With DFT (r2SCAN), we obtain for Al3O5H(010) surface [Cc] a surface energy per unit area of 2.00 J m-2.

Calculations on the thallium nickel iron telluride Tl2Ni3Fe3Te6 [P-6] with DFT (r2SCAN) yield a maximum atomic magnetic moment μ_max of 2.96 μB, a net magnetization of 0.00 T, an absolute spin polarisation at the Fermi level of 0.00 % and a min(E_non-FM) − E_FM of -83 meV per magnetic atom.

Calculations on the sodium lithium bismuth selenide NaLiBi2Se4 [R3m] with G0W0 with spin-orbit coupling yield a theoretical band gap of 0.68 eV.

With DFT (r2SCAN), we obtain for SnAlLiSiN4 [I-4] an atomic volume of 11.2 Å³/atom.

With r²SCAN+U+rVV10, we obtain for Cr4O5F2 [P1] a compression modulus of 99 GPa.

Calculations on KNa2NbS4 [P-421c] with r²SCAN+rVV10 yield an atomic volume of 24.1 Å³/atom.

With r²SCAN+rVV10, we obtain for the (110) facet of zirconium niobium chloride ZrNb2Cl6 [P-1] a surface energy per unit area of 0.25 J m-2.

Calculations on the (110) facet of manganese tantalum silicide Mn2TaSi [Fm-3m] (slab: large) with learned potential, on a structure that it relaxed and DFT didn't yield an E_ads(H) from an ML potential on its own relaxed geometry without DFT relaxation of -0.86 eV.

Calculations on the (0001) surface of V2W3O14 [R-3m] with r²SCAN+rVV10 yield a semilocal IP of 9.04 eV and a semi-local DFT electron affinity (EA) of 7.47 eV.

Calculations on IrPd2Al2Pb intermetallic [I4/mmm] with DFT (r2SCAN) yield a ΔE_f of -0.73 eV atom⁻¹.

Calculations on ReSb5O28S4 [R3] with hybrid DFT (HSE06) yield a theoretical smallest direct gap of 1.45 eV and a bandgap calculated with spin–orbit coupling (SOC) of 1.38 eV.

With DFT (r2SCAN), we obtain for the (110) facet of titanium iridium germanide Ti4Ir7Ge6 [Im-3m] a surface energy per unit area of 1.93 J m-2.

With r²SCAN+rVV10, we obtain for Ta3Te2 [I4/mmm] a shear modulus G of 33 GPa and an E-modulus of 86 GPa.

Calculations on the (10-14) facet of magnesium niobium oxide MgNbO3 [R3c] with DFT (r2SCAN) yield a surface energy per unit area of 1.28 J m-2.

Calculations on D0a Ni3Nb with DFT (r2SCAN) yield a magnetization M of 0.00 μB per atom.

Calculations on the bismuth magnesium selenide Bi2MgSe4 [P4122] with DFT (r2SCAN) yield an atomic volume of 27.4 Å³/atom.

Calculations on SrAg2SiSe4 [I222] with r²SCAN+rVV10 yield a shear modulus G of 17 GPa and an E-modulus of 46 GPa.

With DFT (r2SCAN), we obtain for the nickel palladium indium nitride Ni4Pd2In2N [P4/mmm] a magnetization M of 0.00 μB per atom.

With DFT (r2SCAN), we obtain for Cu3Sb2Te3(401) surface [Pmmn] an E_vac − E_F of 4.87 eV.

With DFT (r2SCAN), we obtain for the potassium yttrium copper sulfide KY2CuS4 [Cmcm] a magnetization M of 0.00 μB per atom.

With r²SCAN+rVV10, with faces that a learned potential relaxed and DFT didn't, we obtain for In4Se3 (tetraindium triselenide) [Pnnm] a formation energy of a 5 nm nanoparticle from MLIP-relaxed slabs (no DFT relaxation) of -0.440 eV atom⁻¹.

With DFT (r2SCAN), we obtain for La3OsIr2In3 [P-62m] a ΔE_f of -0.58 eV atom⁻¹.

Calculations on Ca4CN4 [Pnma] with r²SCAN+rVV10 yield a magnetization M of 0.00 μB per atom.

With G0W0@r²SCAN, before the exciton, we obtain for Cs2MgTe2 [P42/mcm] a theoretical QP gap E_g (G₀W₀, no e–h interaction) of 3.88 eV.

Calculations on Cu2AsSe3(010) surface [Fdd2] with RPBE (remark: relaxed again to a c axis 7% longer than its try's) yield an O adsorption energy (RPBE) of 1.67 eV, an adsorption energy of OOH calculated with the RPBE functional of 4.13 eV and a RPBE adsorption energy difference ΔE_O − ΔE_OOH of -2.46 eV.

With r²SCAN+rVV10, we obtain for Mn2K3H2F5 [Immm] a ΔE_f of -2.24 eV atom⁻¹.

Calculations on the calcium nickel oxide CaNiO3 [R-3] with r²SCAN+U+rVV10 yield a ΔE_f of -1.73 eV atom⁻¹.

With hybrid DFT (HSE06), we obtain for the barium samarium platinum oxide BaSm2PtO5 [P4/mbm] (remark: 4f levels left out) a theoretical smallest direct gap of 4.02 eV and a bandgap calculated with spin–orbit coupling (SOC) of 3.75 eV.

Calculations on BaClF [Pnma] with DFT (r2SCAN) yield an atomic volume of 22.6 Å³/atom. In the lab, BaClF (P4/nmm) shows a volume of 23.25 Å³/atom (diffraction).

With DFT (r2SCAN), we obtain for the (211) facet of nickel zinc silicide Ni2Zn3Si [Fd-3m] (without spin polarization) a surface energy per unit area of 1.61 J m-2.

With DFT (r2SCAN), we obtain for the terbium iron nickel silicide Tb2Fe2NiSi5 [Ibam] (remark: 4f moments left out) a maximum atomic magnetic moment μ_max of 1.49 μB, a net magnetization of 0.00 T, an absolute spin polarisation at the Fermi level of 0.00 % and a min(E_non-FM) − E_FM of -45 meV per magnetic atom.

With derived from HSE06, and from the study of self-trapping (r²SCAN, with the carrier's self-interaction removed), we obtain for low cristobalite (silica) a theoretical bandgap minus the depth of the self-trapped hole (STH) level of 5.64 eV.